Simulation summary

1. PtNiSi2(010) in Pmc21, d_slab = 17.3 Å: DFT (PBEsol) work function Φ 4.8 eV
2. PtPb in P63/mmc, (11-20) surface, 8.6 Å film: DFT (PBE) work function Φ 4.1 eV
3. MnP-type CrP in Pnma, (001) surface, 8.9 Å film: r2SCAN meta-GGA (remark: doubtful) work function Φ 5.1 eV
4. Ti2Ag(001) in I4/mmm, d_slab = 17.8 Å: DFT (PBE) work function Φ 3.3 eV
5. PdNiGe(100) in Pmn21, d_slab = 7.8 Å: DFT (PBE) work function Φ 4.8 eV
6. LaB6(111) in Pm-3m, d_slab = 9.5 Å: RPBE+D3 work function Φ 3.9 eV; vs measured: work function 2.8 eV (single crystal, (111) face, 300 K, field-emission retarding potential)
7. B20 RhGe(001) in P213, d_slab = 7.3 Å: DFT (PBE) work function Φ 4.5 eV
8. CuO(101) in P42/mmc, d_slab = 5.1 Å: DFT-LDA work function Φ 6.0 eV; vs measured: CuO (C2/c): work function 5.34 eV (photoelectric threshold of semiconductor, surface possibly not fully clean)
9. InGaN2 in R-3m, (11-20) surface, 9.4 Å film: WC work function Φ 4.7 eV
10. zinc-blende GaBi(110) in F-43m, d_slab = 11.2 Å: DFT (PBE) work function Φ 4.0 eV
11. As2S3, neutral As-site vacancy (V_As) (site 3 of 4) in a sheet, 20-atom supercell: r2SCAN meta-GGA (remark: doubtful) work function Φ 5.1 eV
12. VPtSe2Te2 in Cm, sheet, 2 layers: optB88-vdW work function Φ 4.8 eV
13. GeC(11-20) in R-3m, d_slab = 6.5 Å: DFT (PBE) work function Φ 4.6 eV
14. ordered Ta0.5Nb0.5P(100) in Imm2, d_slab = 10.0 Å: rSCAN work function Φ 4.8 eV
15. C, sheet: PBE+D3(BJ) work function Φ 4.4 eV
16. MnP-type PdSi(100), d_slab = 5.5 Å: rev-vdW-DF2 work function Φ 5.1 eV
17. TaMo, (010) thin film, approx. thickness: 9 Å, orientation: {110} (parent cubic basis), substitution: W for outermost Ta: r2SCAN meta-GGA work function Φ 4.6 eV
18. HfMoAs4(010) in Cm, d_slab = 10.1 Å: DFT (PBEsol) work function Φ 4.5 eV
19. rock-salt YN(110), d_slab = 5.2 Å: DFT (PBEsol) work function Φ 2.9 eV
20. NiO, (001) thin film, roughly 10 angstroms thick: DFT (PBEsol) (remark: doubtful) work function Φ 4.7 eV
21. Hf2S(10-10) in P63/mmc, d_slab = 8.8 Å: DFT (PBE) work function Φ 3.9 eV
22. B2 ZrRu in Pm-3m, (110) surface, 18.3 Å film: DFT (PBE) work function Φ 4.3 eV
23. Nb3Mo4(001) in C2/m, d_slab = 7.1 Å: r2SCAN+rVV10 work function Φ 3.7 eV
24. GdInN2(11-20) in R-3m, d_slab = 7.0 Å: DFT (PBE) work function Φ 3.6 eV
25. MnFe2Ni3(110) in Pmmm, d_slab = 8.1 Å: DFT (PBEsol) work function Φ 4.9 eV
26. Ta3CN2(010) in Amm2, d_slab = 13.8 Å: DFT-LDA work function Φ 4.5 eV
27. NiSi2 in Fm-3m, (110) surface, 5.8 Å film: DFT (PBE) work function Φ 5.0 eV; vs measured: NiSi2 (Fm-3m): work function 5.03 eV
28. PdNiSi4(11-20) in R-3m, d_slab = 7.9 Å: DFT (PBEsol) work function Φ 4.7 eV
29. SnCuO2 in P4mm, sheet, 3 layers: DFT-LDA (remark: doubtful) work function Φ 5.1 eV
30. Hf5CN4(001) in I4/m, d_slab = 6.8 Å: DFT (PBE) work function Φ 2.4 eV
31. SiTe2 in P-3m1, free-standing 2D crystal, 5L: DFT-LDA work function Φ 5.0 eV
32. PtAu(10-10) in R-3m, d_slab = 5.8 Å: DFT (PBE) work function Φ 5.5 eV